rhombohedral barium metaborate [No. 161], uniaxial strain ε = -2% along [0001] by M11 => calculated lowest direct band-gap energy E_dir 11.88 eV
monoclinic ZnHgS₂ [No. 11], in the CdHgS₂ lattice by HLE16 => calculated lowest direct band-gap energy E_dir 2.059 eV
tetragonal MgPb₄SSe₄ [No. 87], at a pressure of 1.5 GPa by HSE => calculated lowest direct band-gap energy E_dir 1.437 eV, hole effective mass (harmonic mean over directions) 0.200 m_0
monoclinic Ca₂ScIn₃O₈ [No. 8] by r2SCANh => calculated lowest direct band-gap energy E_dir 3.966 eV
orthorhombic YGa₃Al₂N₆ [No. 21] by RS-DDH => calculated lowest direct band-gap energy E_dir 3.882 eV
tetragonal PbLa₂Nb₂O₉ [No. 139] by HSE => calculated lowest direct band-gap energy E_dir 3.356 eV
Cs3Ag2I [P4/mmm] by HSE => calculated lowest direct band-gap energy E_dir 1.296 eV
monoclinic SrAuO₂ [No. 12], -1.5% strain along [010], no Poisson relaxation by HSE => calculated lowest direct band-gap energy E_dir 3.017 eV, energy difference ΔE with respect to the unstrained lattice 2.230 meV atom⁻¹, uniaxial stress (tension positive) -2.736 GPa
lanthanum stannate pyrochlore, +3% strain along [110], no Poisson relaxation by HSE => calculated lowest direct band-gap energy E_dir 4.136 eV, energy difference ΔE with respect to the unstrained lattice 10.30 meV atom⁻¹, uniaxial stress (tension positive) 7.954 GPa; vs observed: unstrained La2Sn2O7 (cubic, Fd-3m): optical gap 3.93 eV (hydrothermal powder, 13 nm crystallites, from absorption edge, UV-vis diffuse reflectance)
perfluoronaphthalene (C₁₀F₈) by rVV10 => calculated lowest direct band-gap energy E_dir 2.900 eV
monoclinic MgZnSSe [No. 6], -0.8% (001) biaxial strain by evGW0@r2SCAN => calculated lowest direct band-gap energy E_dir 3.804 eV
CsGeO6Cl [P312], +1.6% uniaxial strain along [11-20] by r2SCAN0 => calculated lowest direct band-gap energy E_dir 5.359 eV
SrMg2O3 [Immm] by TM => calculated lowest direct band-gap energy E_dir 3.347 eV
Y2O2Te [I4/mmm] by HISS => calculated lowest direct band-gap energy E_dir 3.452 eV
Cu2HgSiSeS2Te [Cm], +3% uniaxial strain along [001], other dimensions held by HSE => calculated lowest direct band-gap energy E_dir 1.235 eV, energy difference ΔE with respect to the unstrained lattice 6.083 meV atom⁻¹, uniaxial stress (tension positive) 2.777 GPa
Ca3YNP2 [Immm] by HSE => calculated lowest direct band-gap energy E_dir 1.676 eV
monoclinic Sb₇PS₁₂ [No. 6] by GW (G0W0 from PBEsol) => calculated lowest direct band-gap energy E_dir 1.473 eV
BaSrTiS4 [P21/m] by HSE => calculated lowest direct band-gap energy E_dir 3.242 eV
trigonal Ba₂CaSb₂ [No. 164] by r²SCAN => calculated lowest direct band-gap energy E_dir 0.906 eV
MgZn3Se2Te2 [P3m1] by B3LYP => calculated lowest direct band-gap energy E_dir 1.961 eV
monoclinic indium pyrosilicate [No. 12], uniaxial strain ε = +0.8% along [001] by r²SCAN => calculated lowest direct band-gap energy E_dir 3.602 eV
Na5H4F [R-3m] by r²SCAN => calculated lowest direct band-gap energy E_dir 4.975 eV
CuInTe2 [I-42d], -2.25% uniaxial strain along [001] by HSE => calculated lowest direct band-gap energy E_dir 1.015 eV, energy difference ΔE with respect to the unstrained lattice 1.833 meV atom⁻¹, uniaxial stress (tension positive) -0.824 GPa; vs observed: unstrained CuInTe2 (I-42d): band gap 0.95 eV
RbBeAs [P63/mmc] by RS-DDH => calculated lowest direct band-gap energy E_dir 1.530 eV
scheelite-type yttrium vanadate by r2SCAN0 => calculated lowest direct band-gap energy E_dir 5.544 eV; vs observed: YVO4 (I41/amd): optical gap 3.78 eV (at an unstated temperature, by optical absorption, on a single crystal)
monoclinic BeGePSb [No. 9] by HSE => calculated lowest direct band-gap energy E_dir 1.161 eV, hole effective mass (harmonic mean over directions) 0.184 m_0, modulus of rigidity (Hill average) 55.15 GPa, Young's modulus (Voigt–Reuss–Hill average) 132.5 GPa, Poisson's ratio νH in the Hill approximation 0.201, aggregate compressional wave velocity VP 5.627 km/s
orthorhombic hafnium zirconate [No. 65] by revTPSS => calculated lowest direct band-gap energy E_dir 3.766 eV
Sr2CoVO6 [Fm-3m] by HSE12 => calculated lowest direct band-gap energy E_dir 3.155 eV
trigonal SnBi₄S₇ [No. 164] by HSE => calculated lowest direct band-gap energy E_dir 1.138 eV
rhombohedral Pb₇S₂Se₂Te₃ [No. 166] by HSE => calculated lowest direct band-gap energy E_dir 0.964 eV
orthorhombic titanium(IV) oxide [No. 40], in the GeO₂ lattice by GGA-PBEsol => calculated lowest direct band-gap energy E_dir 4.167 eV; vs observed: unstrained TiO2 (anatase, I41/amd): smallest direct gap 3.5 eV
trigonal BaMgAg₂P₂O₈ [No. 147] by B1WC => calculated lowest direct band-gap energy E_dir 4.684 eV